Q: What does PBEsol+SOC give for TiFeNiAl in F-43m (+4.5% biaxial strain in the (001) plane, other dimensions held)?
A: The DOS near EF (about ±0.2 eV) is 0.681 states/eV per atom, the largest local spin magnetic moment μ_spin is 0.791 Bohr magnetons and the maximum absolute site-resolved orbital moment m_orb is 0.020 Bohr magnetons.

Task: estimate the r2SCAN result for monoclinic BiSbNb2O8 in Cm, No. 8 (remark: doubtful: the cell and its end members may not have kept one structure).
Answer: BiNbO4–SbNbO4 mixing energy (Cmc21 endmembers as reference) 16.45 meV/atom

Task: estimate the BEEF-vdW result for ScIn3 in Fm-3m.
Answer: volume 25.8 Å^3/atom
When ScIn3 (Pm-3m) is measured, the volume is 22.18 Å³/atom (diffraction).

Task: estimate the r2SCAN result for rhombohedral Zn4HgSeTe4 in R3m, No. 160 (remark: without LO-TO splitting).
Answer: maximum zone-center phonon frequency (no LO-TO splitting) 218 cm-1

Q: What does evGW0@r2SCAN give for rhombohedral Ga2InBN4 in R3m, No. 160?
A: The computed min. direct gap is 2.018 eV.

Task: estimate the PET-MAD-S 1.6 (machine-learned potential) result for HfFeIrIn in F-43m (remark: without LO-TO splitting).
Answer: maximum zone-center phonon frequency (no LO-TO splitting) 211 cm-1

Task: estimate the revTPSS result for Ga2Al4N5P in P3m1.
Answer: DOS near EF (about ±0.4 eV) 0.067 states/eV per atom

Task: estimate the SCAN+rVV10 result for monoclinic V2GaInO8 in C2/m, No. 12 (remark: doubtful).
Answer: orientationally averaged effective hole mass (harmonic average) 1.427 m_0

Task: estimate the r2SCAN result for monoclinic W4Zn3CdO16 in P2, No. 3 (biaxial ε∥ = +2%, (100) plane) (remark: doubtful: two programs disagree under PBEsol).
Answer: maximum first-shell bond length around oxygen 2.212 Å

Task: estimate the r2SCAN+D3(BJ)-ATM result for tetragonal NbYO4 in I4_1/amd, No. 141.
Answer: volume 14.5 Å^3/atom
In the lab, NbYO4 (C2/c) shows a volume of 12.22 Å³/atom (diffraction).

Q: What does r2SCAN+SOC give for orthorhombic SnZnAuTi in Pmmm, No. 47?
A: The volume is 17.3 Å^3/atom.

Q: What does PBEsol give for SrZnAsH in P3m1?
A: The computed energy gap is 1.09 eV.